Simulation summary

compound & symmetry & system & theory & remark & result & expt. \\
\hline
CuCoF$_{6}$ & R-3 & - & HSE06 & - & theoretical minimum direct band gap 2.71 eV & - \\
MnRh$_{2}$P & Fm-3m & - & r2SCAN & the magnetic order is undecided & magnetization M 1.48 Bohr magnetons per atom & - \\
Li2FeCrO4 & P2/c & - & PBE & - & magnetization M 0.00 Bohr magnetons per atom & - \\
LiNi$_{2}$AlO$_{4}$ & Cmmm & - & r2SCAN+U & - & maximum on-site magnetic moment 1.64 μ_B; spontaneous magnetization 0.00 T; energy by which FM order is favored over the best competing order -124.9 meV per magnetic atom & - \\
Ti$_{2}$O & Pbcn & - & r2SCAN & - & E$_{f}$ -1.99 eV per atom & - \\
ZB InP & - & - & an optimally tuned hybrid with spin-orbit coupling & - & theoretical energy gap 1.32 eV & band gap 1.34 eV (zincblende, 300 K, direct) \\
Li4BeO3 & Cccm & - & r2SCAN & - & theoretical minimum direct band gap 6.12 eV & - \\
orthorhombic CdP$_{2}$ & - & - & r2SCAN & - & shear elastic modulus 30 GPa; Young's modulus (Y) 78 GPa & - \\
MgF2·4H2O & C2/m & - & DD-RSH-CAM & - & theoretical excess of the smallest direct bandgap over the fundamental bandgap at the DD-RSH-CAM level 0.00 eV & - \\
Zr$_{2}$HgC & P6$_{3}$/mmc & - & r2SCAN & - & volume 18.0 Å3/atom & - \\
Na$_{4}$FeO$_{2}$F$_{3}$ & R-3m & - & r2SCAN+U & - & volume 11.3 Å3/atom & - \\
Cd$_{3}$V$_{2}$O$_{8}$ & P-1 & - & r2SCAN & - & density ρ 5.49 g cm⁻³; E$_{compound}$ − E$_{competing}$ phases 4 meV atom⁻¹; E$_{coh}$ per atom 4.74 eV per atom & - \\
VOF & P4$_{2}$/m & - & PBE & - & E$_{f}$ -2.54 eV per atom & - \\
Mn$_{3}$Pd$_{7}$O$_{20}$ & P2/m & - & r2SCAN+U & - & volume 11.3 Å3/atom & - \\
BaGaSiH & P3m1 & - & HSE06 & - & theoretical energy gap 0.98 eV & - \\
LaCl3 & P63/mmc & - & r2SCAN & - & magnetization M 0.00 Bohr magnetons per atom & - \\
Ag$_{3}$HgCl$_{6}$ & P2$_{1}$/c & - & r2SCAN+rVV10 & - & volume 22.9 Å3/atom & - \\
Ra$_{2}$TeF$_{2}$ & P4/mmm & - & r2SCANh & - & magnetization M 0.00 Bohr magnetons per atom & - \\
Na$_{6}$Ge$_{2}$O$_{7}$ & P-42$_{1}$m & - & HSE06 & - & theoretical energy gap 4.65 eV & - \\
Li$_{4}$Cr$_{2}$Ti$_{3}$O$_{11}$ & C2/m & - & r2SCAN & - & E$_{f}$ -2.76 eV per atom & - \\
TlF & P4/nmm & - & r2SCAN+rVV10 & - & bulk modulus B$_{0}$ 25 GPa & TlF (Pbcm): bulk modulus 19.1 GPa \\
Co2(TeO3)Cl2 & P21/m & - & a test of r2SCAN+U+rVV10's magnetic order (no splitting calculated) & - & HSE06-calculated average altermagnetic (AM) splitting of opposite-spin bands 0.000 eV & - \\
KTaO$_{3}$ & Pm-3m & - & HSE06 & - & theoretical energy gap 3.60 eV & band gap 3.4 eV \\
rhombohedral perovskite LaAlO$_{3}$ & - & - & r2SCAN & - & electronic contribution to the dielectric constant from r2SCAN 4.40 & electronic permittivity 4.51 (perovskite, single crystal, FTIR reflectivity with factorized TO-LO fit) \\
CoFeSe$_{4}$ & P2/m & no spin & r2SCAN & - & shear elastic modulus 77 GPa; Young's modulus (Y) 191 GPa & - \\
CuMn$_{2}$F$_{6}$ & Cmmm & double counting: following, kelvin: 600 & PBEsol+DMFT at 600 K & - & percentage of magnetic-ion-derived states at the poorer edge of the DMFT gap E$_{g}$, reported as 0 if E$_{g}$ is zero or set by a wide band 3 % & - \\
defect chalcopyrite CdGa2S4 & I-4 & - & r2SCAN & - & theoretical energy gap 2.73 eV & band gap 3.44 eV (defect chalcopyrite, 298 K) \\
LiHoO$_{2}$ & I4$_{1}$/amd & - & HSE06 & 4f levels left out & theoretical minimum direct band gap 6.02 eV & - \\
Mg$_{5}$Ag & P-62m & no spin & r2SCAN & - & E$_{f}$ -0.06 eV per atom & - \\
NaFe$_{2}$O$_{2}$N & P2$_{1}$ & - & HSE06 & - & theoretical energy gap 3.12 eV & - \\
Ta4NiBe & I422 & - & r2SCAN & - & magnetization M 0.00 Bohr magnetons per atom & - \\
CaGa & Cmcm & - & the RPA on formation and cohesion (on PBEsol's orbitals) & - & E$_{f}$ (RPA) -0.47 eV per atom; cohesive energy in the random-phase approximation 2.55 eV per atom & - \\